DFT results

Task: estimate the GAM result for Mg₄Ba₄As₃PO₂ (space group Amm2, #38).
Answer: volume 25 Å³ per atom

Task: estimate the PET-OMat-S (machine-learned potential) result for ordered ZnTe₀.₂₅S₀.₂₅Se₀.₅ (space group Pm, #6).
Answer: volume 24 Å³ per atom

Task: estimate the r2SCAN+D3(BJ) result for Nb₂CSTe (space group P3m1, #156).
Answer: volume 18 Å³ per atom

Task: estimate the PBEsol result for Ag5Cd (space group C2/m).
Answer: volume 17 Å³ per atom

Q: What does rev-vdW-DF2 give for stannous selenide (SnSe) (space group P2₁/m, #11)?
A: The volume is 27 Å³ per atom.
Experimentally, SnSe (Fm-3m) has a volume of 27.27 Å³/atom (diffraction).

Q: What does PET-OMat-S (machine-learned potential) give for copper silver sulfide (AgCuS) (space group Pnma, #62)?
A: The volume is 18 Å³ per atom.
Experiment gives AgCuS (Pmc21) a volume of 17.63 Å³/atom (120 K, diffraction).

Task: estimate the r2SCAN result for SnIn₄Te₅ (space group I4/mmm, #139).
Answer: volume 31 Å³ per atom

Task: estimate the r2SCAN result for AlCuY (space group P6̄2m, #189).
Answer: volume 19 Å³ per atom